First-principles data

When RhZn3Sb3 (P21/m) is calculated with PET-MAD, harmonic, on a structure that the potential relaxed and DFT didn't, the lowest zone-center optical phonon frequency (MLIP, imaginary shown as negative) is 42 1/cm, the highest Γ-point phonon frequency without LO-TO splitting (machine-learning potential) is 240 1/cm, the phonon ω_min over cell-doubling q (ML potential, < 0 if imaginary) is 23 1/cm, the MLIP minimum phonon frequency ω_min (negative if imaginary, otherwise 0) is 0 1/cm, the phonon ω_max (MLIP) is 240 1/cm and the average vibrational frequency calculated with a machine-learned force field is 115 1/cm. When Au21C10Se10 (P1) (spin polarisation off) is calculated with r2SCAN+rVV10, the cell volume per atom is 18.5 Å³/atom. We ran B3LYP on Rb5GeO3(NH)(NH2) (P-1) and found that its cell volume per atom is 19.4 Å³/atom. In the lab, NbPO5 (P4/n) shows a volume of 11.97 Å³/atom (298 K, diffraction). When NbPO5 (C2) is calculated with r2SCANh, the cell volume per atom is 11.0 Å³/atom. We ran r²SCAN on Al3RhO6 (R3) and found that its cell volume per atom is 9.0 Å³/atom. We ran r2SCAN+rVV10 on CeScCdH7 (Cm) and found that its cell volume per atom is 10.2 Å³/atom. We ran r²SCAN on CaNdCo3 (Cmc21) and found that its density is 6.34 g/cc and its DOS at the Fermi level is 0.493 per eV per atom. We ran r2SCAN+rVV10 on ScSiTe3 (R-3) and found that its bulk modulus B is 26 GPa. When YMoSbO7 (P2/c) is calculated with r2SCAN+rVV10, the density is 4.57 g/cc, the E_compound − E_competing phases is 44 meV per atom and the crystal binding energy relative to isolated atoms is 5.72 eV/atom. When NiAlSb (P21/m) is calculated with r2SCAN+rVV10, the density is 6.29 g/cc, the E_compound − E_competing phases is 29 meV per atom, the crystal binding energy relative to isolated atoms is 4.23 eV/atom and the DOS at the Fermi level is 0.32 per eV per atom. When CoNiIr3In2 (P1) is calculated with r²SCAN, the density is 13.36 g/cc, the E_compound − E_competing phases is 47 meV per atom, the crystal binding energy relative to isolated atoms is 5.16 eV/atom and the DOS at the Fermi level is 0.79 per eV per atom. Measurements on Ca2SiO4 (Pnma) find a density of 2.94 g/cm³ (γ, olivine type). We ran r²SCAN on calcio-olivine (calcium orthosilicate) and found that its density is 2.98 g/cc, its E_compound − E_competing phases is -24 meV per atom and its crystal binding energy relative to isolated atoms is 6.21 eV/atom. When thorium nitride iodide (Pnma) is calculated with G0W0 with the Bethe-Salpeter equation (from r2SCAN), the lowest G₀W₀-BSE excitation energy at Q = 0 is 4.25 eV and the calculated electron–hole binding energy counted in the optical gap E_opt is 0.33 eV. We ran r2SCAN+DMFT at 600 K with a fixed double counting on Fe5AlH4 (P-3m1) (double counting: fixed, bands: r2scan, kelvin: 600) and found that its smaller of the magnetic-ion shares of the valence and conduction band edge states in DMFT, taken as 0 when no gap exists or a wide band sets it is 0.00 % and its average long-lived magnetic moment of the Fe atoms from DMFT is 1.14 μ_B. When Zr5W6B6 (P21/m) (spin polarisation off) is calculated with r²SCAN, the density is 11.62 g/cc, the crystal binding energy relative to isolated atoms is 7.18 eV/atom and the DOS at the Fermi level is 0.305 per eV per atom. Measurements on Cu2GeO4 (spinel, I41/amd) find a Curie-Weiss temperature of -89 K. When Cu2GeO4 (I41/a) (transition: Néel) is calculated with HSE06 fit to orders, the θ_CW (HSE06, fit to magnetic configurations) is -102 K.